{"compound": "AgCuHgSiTe4", "space_group": "I-4, No. 82", "method": "HSE06 hybrid DFT", "calculated band gap [eV]": 1.09}
{"compound": "SnGeTe2", "space_group": "R3m", "method": "HSE06 hybrid DFT", "calculated band gap [eV]": 0.57}
{"compound": "orthorhombic Al2Mo3O12", "method": "HSE06 hybrid DFT", "calculated band gap [eV]": 5.43}
{"compound": "Cu2MgSnSe4", "space_group": "I-42m, No. 121", "method": "HSE06 hybrid DFT", "calculated band gap [eV]": 0.95}
{"compound": "Zn2Ni11O13", "space_group": "Immm, No. 71", "method": "r²SCAN+U", "calculated band gap [eV]": 3.11}
{"compound": "cubic antiperovskite Mg3SbN", "method": "DD-r²SCANH with spin-orbit coupling", "calculated band gap [eV]": 1.50, "measured": "Mg3SbN (Pm-3m): smallest direct gap 1.3 eV (film, 295 K, optical absorption onset)"}
{"compound": "InAsSe", "space_group": "Pnma, No. 62", "method": "HSE06 hybrid DFT", "calculated band gap [eV]": 1.25}
{"compound": "Mg3Se2S", "space_group": "Cc, No. 9", "method": "HSE06 hybrid DFT", "calculated band gap [eV]": 3.83}
{"compound": "In(SeO3)(OH)", "space_group": "P-1, No. 2", "method": "HSE06 hybrid DFT", "calculated band gap [eV]": 5.13}
{"compound": "ReTe2", "space_group": "P-1", "method": "HSE06 hybrid DFT", "calculated band gap [eV]": 0.90}
{"compound": "PbLa2S4", "space_group": "I-42d, No. 122", "method": "HSE06 hybrid DFT", "calculated band gap [eV]": 2.79}
{"compound": "CaBi2Te4", "space_group": "R-3m, No. 166", "method": "HSE06 hybrid DFT", "calculated band gap [eV]": 1.09}
{"compound": "ZnGa2S4", "space_group": "P-42m, No. 111", "method": "HSE06 hybrid DFT", "calculated band gap [eV]": 3.17}
{"compound": "Cs2Hf3Se6", "space_group": "P21/c", "system": "no spin", "method": "r²SCAN+rVV10", "calculated band gap [eV]": 0.00}
{"compound": "BaPd2InSn", "space_group": "P4/nmm", "method": "r2SCAN meta-GGA", "calculated band gap [eV]": 0.00}
{"compound": "Bi4ZnO9", "space_group": "P2/c, No. 13", "method": "HSE06 hybrid DFT", "calculated band gap [eV]": 2.60}
{"compound": "B-type Sc2O3", "method": "HSE06 hybrid DFT", "calculated band gap [eV]": 5.23, "measured": "Sc2O3 (Ia-3): band gap 5.9 eV (single crystal)"}
{"compound": "gahnite (ZnAl2O4)", "method": "an optimally tuned hybrid with spin-orbit coupling", "calculated band gap [eV]": 7.53}
{"compound": "ZrTi2N4", "space_group": "Cmcm, No. 63", "method": "HSE06 hybrid DFT", "calculated band gap [eV]": 0.00}
{"compound": "In2AlN3", "space_group": "Cm, No. 8", "method": "HSE06 hybrid DFT", "calculated band gap [eV]": 1.62}
{"compound": "Cu2Sb-type MnAlGe", "space_group": "P4/nmm", "method": "r2SCAN meta-GGA", "calculated band gap [eV]": 0.00, "measured": "band gap 0 eV (metallic, no gap)"}
{"compound": "SnSeS", "space_group": "P3m1, No. 156", "method": "HSE06+D3", "calculated band gap [eV]": 1.63, "measured": "SnSeS (alloy, P-3m1): band gap 1.59 eV (nanostructure, diffuse reflectance)"}
{"compound": "Li2SnGeS4", "space_group": "I-42m, No. 121", "method": "G0W0 with spin-orbit coupling", "calculated band gap [eV]": 2.54}
{"compound": "Ba4ZrTi3O12", "space_group": "I4mm", "method": "G0W0 with spin-orbit coupling", "calculated band gap [eV]": 3.79}